First-principles data

SevenNet-l3i5 (machine-learned potential) predicts that rhombohedral ordered Mg0.5Zn0.5HfO3 (R3) has a formation energy of -2.91 eV/atom.
LDA gives a W_Zr center in ZrMo2 Laves phase (1-in-8 replacement) a density of states within about 0.4 eV of the Fermi level of 0.697 states/eV per atom.
PBE gives the (11-20) facet of rhombohedral ordered YSc0.5Ga0.5N2 (R3m) (d_slab = 8.2 Å) a theoretical band gap of 0.67 eV.
vdW-DF-C09 predicts that the (001) facet of orthorhombic Ni2Cu3 (Immm) (d_slab = 12.4 Å) (remark: doubtful) has a density of states within about 0.2 eV of the Fermi level of 0.867 states/eV per atom.
PET-OMat-S (machine-learned potential) predicts that the (010) facet of orthorhombic FeNiB2 (Amm2) (d_slab = 5.8 Å) has a surface energy of 2.83 J/m2.
PBEsol gives hexagonal MnRhAs (P-62m) a lattice constant a of 6.412 Å and a lattice constant c of 3.590 Å. In experiments on it, a = 6.482, c = 3.714 Å (diffraction).
PBEsol predicts that Al substituting for Si in TiSiC2 (R3m) (under -1% of biaxial strain in the (0001) plane (on the ordered crystal's own axes), 1 in 16) has a theoretical widest gap near the Fermi level of 1.137 eV and a theoretical gap between filled and empty levels of 0.000 eV.
PBE predicts that the (0001) facet of corundum-type Ti2O3 (R-3c) (d_slab = 9.3 Å) has a work function of 3.21 eV. In experiments on Ti2O3 (R-3c), the work function is 3.9 eV (single crystal, (10-12) face, UHV cleaved).
PBE predicts that the (010) facet of monoclinic ZrCS (C2/m) (d_slab = 5.4 Å) has a mean distance to the nearest neighbour of 1.943 Å, a distance between the film's outermost nuclei of 4.603 Å and a shortest distance between two atoms of 1.317 Å.
PBEsol gives tetragonal ordered HfSn0.5Si0.5O4 (I-4m2) a volume of 11.9 Å³/atom.
PBEsol gives monoclinic ordered BiSbSe0.5Te2.5 (Cm) a bulk modulus of 36 GPa.
LDA predicts that a two-dimensional structure of trigonal BeCl2 (P-3m1) (3L) has an electron affinity of 1.71 eV.
PBEsol predicts that a Mn_Re center in cubic ReSi (P213) (1-in-16 replacement) has a density of states within about 0.4 eV of the Fermi level of 0.612 states/eV per atom, a spin polarisation near the Fermi level of -3.19 %, a net spin moment of the cell of 1.353 μB and a largest spin moment on one atom of 1.253 μB.
PBE+D3(BJ) predicts that the (110) facet of tetragonal LiAg2Cd (P4/mmm) (d_slab = 4.5 Å) (remark: doubtful: it includes the strain energy of another functional's geometry) has a surface energy of 1.07 J/m2.
CHGNet 0.3.0 (machine-learned potential) predicts that Pt3Au (Pm-3m) has an energy of mixing from Pt and Au in the Fm-3m structure of 33.02 meV/atom.
PBE+D3(BJ) predicts that a two-dimensional structure of tetragonal Fe2AsCl (P4mm) (3L) has a cleavage energy of 0.41 J/m2.
GFN1-xTB (tight binding) gives monoclinic Co2IrPtNi4Si8 (Pm) (remark: doubtful: it relaxed to a cell whose proportions differ from the given one's by over 8%) a shear modulus (Hill average) of 50.06 GPa, a Young's modulus (Hill average) of 132.6 GPa, a highest zone-centre vibration of the computed cell of 361.0 cm⁻¹, an energy of mixing from CoPtNi2Si4 and CoIrNi2Si4 in the P21/m structure of -2.892 meV/atom, a Poisson's ratio (Hill average) of 0.325 and a longitudinal speed of sound in a polycrystal of 5.171 km/s.
PET-OMAD-S (machine-learned potential) predicts that hexagonal Pd2Ge has a volume of 14.7 Å³/atom.
rev-vdW-DF2 predicts that a two-dimensional structure of monoclinic CoNiBr4 (C2/m) (1 layer thick) has a formation energy of -0.48 eV/atom.
AM05 gives a Pt_Ni center in rhombohedral CoNiGeSi3 (R3m) (1-in-4 replacement) a density of states within about 0.4 eV of the Fermi level of 0.243 states/eV per atom.
r2SCAN predicts that a V_Co^0 center in tetragonal TaRuCo2 (P4/mmm) (simulation box of 32 atoms) has a mean outward shift of the defect site's first shell of neighbours of -0.009 Å and a largest shift of a host atom of 0.084 Å.
PBEsol predicts that hexagonal La3AgSiS7 (P63) has a hole mass (harmonic mean over directions) of 1.167 m_e.
PBE predicts that the (010) surface of Fe5Ni (Cmmm) (3.9 Å film) (remark: doubtful: it includes the strain energy of another functional's geometry) has a surface energy of 2.50 J/m2.
SevenNet-0 (machine-learned potential) predicts that orthorhombic Hf2Ti2NbC4N (Imm2) has a bulk modulus of 261 GPa.